Computed values

In2BNAs2 (space group Cm) by PBEsol => calculated band gap 0.0 eV
K2AgSbO4 (space group I-4) by r²SCAN+SOC => calculated band gap 1.2 eV
ReO3-type WO3, +2.25% [001]/[110] shear strain by HISS+SOC => calculated band gap 2.1 eV [experiment: unstrained WO3 (phase not stated): band gap = 2.7 eV (indirect, approximate)]
Ti3La4O12 (space group R-3), (0001)-plane biaxial strain: +0.75% by DD-RSH-CAM => calculated band gap 5.6 eV [experiment: Ti3La4O12 (R-3): optical gap = 3.9 eV (at an unstated temperature, from a diffuse-reflectance Tauc plot, on a powder)]
ordered Sc0.25Al0.75N (space group P3m1), (0001)-plane biaxial strain: -0.5% by r²SCAN+rVV10 => calculated band gap 3.3 eV
CdI2-type VI2, +3% strain along [1-100], no Poisson relaxation by DD-RSH-CAM => calculated band gap 5.0 eV
m-HfO2, under 6 GPa by rSCAN => calculated band gap 4.7 eV [experiment: HfO2 (monoclinic, P21/c) at ambient pressure: band gap = 5.8 eV]
RhVMo2 (space group P4/mmm), lattice fixed to that of Ta2VRh by HSE06 => calculated band gap 0.0 eV
AgAu3Ti2 (space group P4mm), lattice fixed to that of Sc2Au3Ag by HSE06 => calculated band gap 0.0 eV
WMo3Se8 (space group P-6m2), -1.5% uniaxial strain along [11-20] by HSE06+D3(BJ) => calculated band gap 1.1 eV
HfGeSi2O8 (space group Immm) by HSE06 => calculated band gap 4.6 eV
ScBa2AsO6 (space group Fm-3m) by HSE06 => calculated band gap 4.6 eV
CaIrRuSn2 (space group I-4m2) by PBEsol => calculated band gap 0.0 eV
SnPb2SiO8 (space group Immm) by HSE06 => calculated band gap 1.7 eV
LuYSi2O7 (space group C2) by r2SCAN => calculated band gap 5.4 eV
anatase TiO2 (space group I41/amd) by WC => calculated band gap 2.1 eV [experiment: band gap = 3.2 eV (anatase, bulk)]